DFT results

PW91+SOC gives monoclinic CaZrPd4P4 (C2/m, #12) a density of states within about 0.2 eV of the Fermi level of 0.346 states/eV per atom. PBE+U gives monoclinic La4CuAlO8 (C2/m, #12) (-1.2% (010) biaxial strain) (remark: doubtful) a hole mass (harmonic mean over directions) of 1.998 m_e. r²SCAN gives cubic CaY (Pm-3m, #221) (-3% axial strain in the [110] direction) a volume of 36.0 Å³/atom. MACE-MPA-0 (machine-learned potential) gives rhombohedral ZnMn3O7 (R-3, #148) a volume of 11.4 Å³/atom. PBE predicts that rhombohedral Al3CoN (R3m, #160) has a density of 3.913 g/cm³, a mean distance to the nearest neighbour of 1.901 Å, a lattice constant a of 5.634 Å, a lattice constant c of 7.126 Å and a mean distance from the Al site to its first shell of neighbours of 1.891 Å. PBEsol predicts that hexagonal gallium(III) nitride (at 16 GPa) has a volume of 10.6 Å³/atom. In experiments on GaN (P63mc) at ambient pressure, the volume is 11.52 Å³/atom (diffraction). PBE+D3(BJ) predicts that rhombohedral lithium hydroxide (R3m, #160) has a shear modulus (Hill average) of 27.44 GPa, a Young's modulus (Hill average) of 70.01 GPa and an energy relative to the Cmcm structure of -12.44 meV/atom. HSE06@PBE predicts that hexagonal HfSiC2 (P63mc, #186) (-0.75% (0001) biaxial strain) has a calculated smallest direct gap of 1.645 eV. PET-OMat-S (machine-learned potential) gives cubic Ba2TiPbO6 (Fm-3m, #225) (-3.6% (001) biaxial strain) a volume of 14.0 Å³/atom. PET-OMat-S (machine-learned potential) predicts that hexagonal Ti6BSn2 (P-62m, #189) has a shear modulus (Hill average) of 67.09 GPa, a Young's modulus (Hill average) of 168.6 GPa, an elastic constant C11 of 201.7 GPa, an elastic constant C12 of 71.96 GPa, an elastic constant C13 of 81.14 GPa and an elastic constant C33 of 168.2 GPa. MACE-MPA-0 (machine-learned potential) predicts that SrCaNi5Zn5 (Cmm2) (-3% uniaxial strain along [100]) has an energy relative to the unstrained cell of 4.165 meV/atom and a uniaxial stress, positive in tension of -2.800 GPa. PBEsol gives hexagonal Ti5Ge3 (P63/mcm, #193) (-1% (11-20) biaxial strain) a lattice constant a of 7.459 Å, a lattice constant c of 5.096 Å, a density of 6.134 g/cm³, a mean distance to the nearest neighbour of 2.555 Å, a shortest distance from Ge to its first shell of neighbours of 2.549 Å and a longest distance from Ge to its first shell of neighbours of 3.051 Å. As measured, unstrained Ti5Ge3 (P63/mcm) has a = 7.556, c = 5.223 Å (polycrystal, powder XRD).